DFT results

## cubic CdSe (#216), pressure: 3 GPa
GGA-PBEsol results
cell volume per atom: 26.7 A^3/atom
expt.: CdSe (P63mc) at ambient pressure: volume 28.05 Å³/atom (diffraction)

## Zr3InN4 (Pm-3m)
GGA-PBEsol results
bulk modulus: 226 GPa

## TaNbN2 (P-6m2), on the lattice of TaNbC2
LDA (VWN) results
remark: doubtful
density of states N(E) averaged over approximately EF ± 0.2 eV: 0.100 states/eV per atom

## hexagonal MoP
GGA-PBEsol results
cell volume per atom: 14.1 A^3/atom
expt.: volume 14.35 Å³/atom (diffraction)

## NbW₂ (#164)
PET-OMat-S (machine-learned potential) results
cell volume per atom: 16.8 A^3/atom

## Sn₂CuIn (#187)
GGA-PBEsol results
remark: doubtful
average electron speed at the Fermi level: 10.62 10⁵ m/s

## Nb (#229), uniaxial strain ∥ [110]: -2%
PET-OMAD-S (machine-learned potential) results
energy relative to the unstrained structure: 1.207 meV atom⁻¹
applied uniaxial stress (σ > 0 for tension): -1.107 GPa

## fcc Ca (Fm-3m), +3% shear strain between [001] and [110]
r²SCAN results
density of states N(E) averaged over approximately EF ± 0.2 eV: 1.153 states/eV per atom
intraband plasma frequency ωp (isotropic average): 4.702 eV
product of resistivity and electron mean free path, averaged over directions: 12.30 10⁻¹⁶ Ω m²
energy relative to the unstrained structure: 2.242 meV atom⁻¹
σ_shear: 0.526 GPa

## InAl₃Sb₄ (#160)
PET-OMAD-S (machine-learned potential) results
elastic constant C44: 22.46 GPa
Poisson's ratio (Hill): 0.271
HV (empirical estimate): 3.969 GPa
vL (polycrystal): 4.238 km/s
polycrystalline transverse sound velocity: 2.374 km/s
ΘD (elastic): 252.1 K

## matlockite-type SrFCl (#129)
r²SCAN results
calculated lowest direct band-gap energy E_dir: 6.481 eV

## zinc blende ZnSe (#216), (111) in-plane biaxial strain of +2%, no out-of-plane cell relaxation
PET-OMat-S+D3(BJ) (machine-learned potential) results
softest optical mode frequency at q = 0 (negative if unstable): 193.7 1/cm

## B2 CoAl
GGA-PBEsol results
resistivity ρ at 300 K: 3.8 μΩ·cm
expt.: resistivity 16.6 μΩ cm

## HgZnSSe (R3m)
PET-OMAD-S (machine-learned potential) results
bulk modulus: 58 GPa

## ε-FeSi (P213), at 4.5 GPa
r2SCAN+rVV10 results
calculated Eg: 0.32 eV
expt.: FeSi (cubic B20, P213) at ambient pressure: band gap 0.07 eV (single crystal, infrared reflectivity)

## B2 RuAl (#221)
AM05 results
calculated Eg: 0.00 eV
expt.: band gap 0 eV (metallic, no gap)

## InGaN₂ (#156)
MS2 results
calculated Eg: 0.34 eV
expt.: In0.5Ga0.5N (alloy, wurtzite, P63mc): band gap 1.75 eV (film, 295 K, optical absorption)